{"formula": "Y3Cu2", "sg": "Cmmm, No. 65", "xc": "r2SCAN", "average DOS within approximately ±0.2 eV of the Fermi level [states/eV per atom]": 0.868, "intraband plasma frequency ωp (isotropic average) [eV]": 2.981, "orientation-averaged ρλ product [10⁻¹⁶ Ω m²]": 19.67}
{"formula": "ordered Mg0.25Zn0.75Se0.5Te0.5", "sg": "P3m1, No. 156", "case": "biaxially strained by -2.4% in the (0001) plane", "xc": "GW (G₀W₀@r²SCAN)", "calculated E_gap [eV]": 1.98}
{"formula": "Cr3Si-type V3Ni", "xc": "PBEsol", "average DOS within approximately ±0.2 eV of the Fermi level [states/eV per atom]": 1.481}
{"formula": "HfPt", "sg": "P4/nmm, No. 129", "xc": "HSE06", "volume per atom [Å³/atom]": 19.0, "observed": "HfPt (Pm-3m): volume = 16.85 Å³/atom (diffraction)"}
{"formula": "ZrNiAgAl", "sg": "P-3m1, No. 164", "xc": "r2SCAN", "ρph(300 K) in the ab plane [micro-ohm cm]": 27.95, "ρph(300 K) along c [micro-ohm cm]": 78.73, "EPC constant λ": 0.340, "300 K electron mean free path [nm]": 5.905}
{"formula": "TiWVC3", "sg": "P3m1", "case": "-1% biaxial strain in the (10-10) plane", "xc": "PET-OMAD-S (machine-learned potential)", "E_strained − E_unstrained [meV/atom]": 3.112, "mean in-plane normal stress in the tension-positive convention [GPa]": -5.184}
{"formula": "PbGe2Si2", "sg": "R3m, No. 160", "xc": "r²SCAN-L", "average DOS within approximately ±0.2 eV of the Fermi level [states/eV per atom]": 0.056}
{"formula": "HfTaC2", "sg": "Pmmn, No. 59", "xc": "PBEsol", "calculated E_gap [eV]": 0.00}
{"formula": "BaPdAg2", "sg": "R-3m, No. 166", "xc": "HSE06", "lowest optical-branch frequency at the BZ center (negative for an imaginary mode) [1/cm]": 38.40}
{"formula": "TiMo5Ge2", "sg": "P-4m2, No. 115", "xc": "PBEsol", "volume per atom [Å³/atom]": 14.8}
{"formula": "CuHg2InTe4", "sg": "Cm, No. 8", "case": "(010) in-plane biaxial strain of +3.6%, no out-of-plane cell relaxation", "xc": "MACE-MPA-0 (machine-learned potential)", "remark": "without LO-TO splitting", "maximum zone-center phonon frequency (no LO-TO splitting) [1/cm]": 139}
{"formula": "TiNbB2", "sg": "Pm", "xc": "HSE06", "calculated E_gap [eV]": 0.00}
{"formula": "VPtS3Te", "sg": "P3m1, No. 156", "xc": "PBEsol+DMFT", "largest lasting magnetic moment of any d shell in the paramagnetic regime [Bohr magnetons]": 1.088, "max. instantaneous d moment [Bohr magnetons]": 2.093, "quasiparticle mass enhancement": 2.114}
{"formula": "L12 FePt3", "case": "(001) in-plane biaxial strain of +1.6%, no out-of-plane cell relaxation", "xc": "HSE06", "remark": "not the ground state", "calculated E_gap [eV]": 0.00}
{"formula": "SrSi2", "sg": "P63mc", "xc": "r2SCAN", "theoretical density [g cm⁻³]": 3.275, "⟨dNN⟩ [Å]": 2.670, "unit cell dimension a [Å]": 3.950, "c-axis lattice parameter [Å]": 10.79, "mean bond length between the Sr site and its 16 nearest neighbours [Å]": 3.598, "observed": "SrSi2 (cubic, P4332): density = 3.35 g/cm³"}
{"formula": "BaPdInAl", "sg": "R3m, No. 160", "xc": "rMS-RPBEl", "E_form [eV/atom]": -0.52}